Calculated properties

As measured, FeGaO3 (rhombohedral, R3c) has a band gap of 2.26 eV (film, nanostructure, UV-vis absorption). At the r2SCAN+U level, LiNbO3-type FeGaO3 (R3c) shows a calculated Eg^dir of 2.77 eV.

As measured, LiF (NaCl structure, Fm-3m) has a band gap of 13.6 eV. At the HSE06 level, hexagonal LiF (P6₃/mmc) shows a calculated Eg^dir of 9.98 eV.

Measurements on LaAlO3 (perovskite, R-3c) find a band gap of 5.6 eV. At the HSE06 level, cubic LaAlO₃ shows a calculated Eg^dir of 5.02 eV.

At the HSE06 level, Cs2RbMoO3F3 (R3m) shows a calculated Eg^dir of 5.58 eV.